{"formula": "zabuyelite (Li₂CO₃)", "sg": "C2/c, #15", "experiment": "a = 8.345, b = 4.975, c = 6.16 Å (4 K, neutron powder diffraction, on the paper's own axes)", "xc": "BLYP", "a-axis length [Å]": 8.385, "b [Å]": 5.021, "c lattice constant [Å]": 6.431, "lattice angle β [deg]": 114.16}
{"formula": "ilmenite NiTiO₃", "xc": "r2SCAN+D4", "remark": "the highest polar mode's", "long-wavelength transverse optical (TO) phonon frequency [1/cm]": 680}
{"formula": "rock salt AgBr", "experiment": "refractive index 2.2 (infrared)", "xc": "BLYP", "remark": "of the electrons alone, at long wavelengths", "refractive index": 2.36, "linear birefringence": 0.000}
{"formula": "chalcopyrite CdSnAs₂", "xc": "HSE06+D3", "cell volume per atom [A^3/atom]": 27}
{"formula": "C15 CePt₂", "xc": "MACE-MPA-0 (a learned potential that was trained on PBE), at its own relaxed structure and not DFT's", "heat of formation [eV/atom]": -1.0}
{"formula": "PbF2", "sg": "Fm-3m", "case": "on the r2SCAN structure", "experiment": "refractive index 1.7722 (at 550 nm, 293 K)", "xc": "r2SCAN with spin-orbit coupling, by independent particles and with the shift to HSE06's gap, at long wavelengths", "refractive index": 1.83, "linear birefringence": 0.000}
{"formula": "Mo₅Ge₃", "sg": "P6₃/mcm, #193", "xc": "r2SCAN-L", "total magnetic moment per atom [Bohr magnetons per atom]": 0.0}
{"formula": "MnWO₄", "sg": "P2/c, #13", "experiment": "highest zone-centre phonon 885 cm⁻¹ (wolframite, highest Raman-active mode (Ag); infrared modes not listed, Raman spectroscopy)", "xc": "r2SCAN+U, harmonic", "remark": "without LO-TO splitting", "highest Γ-point phonon frequency [1/cm]": 872}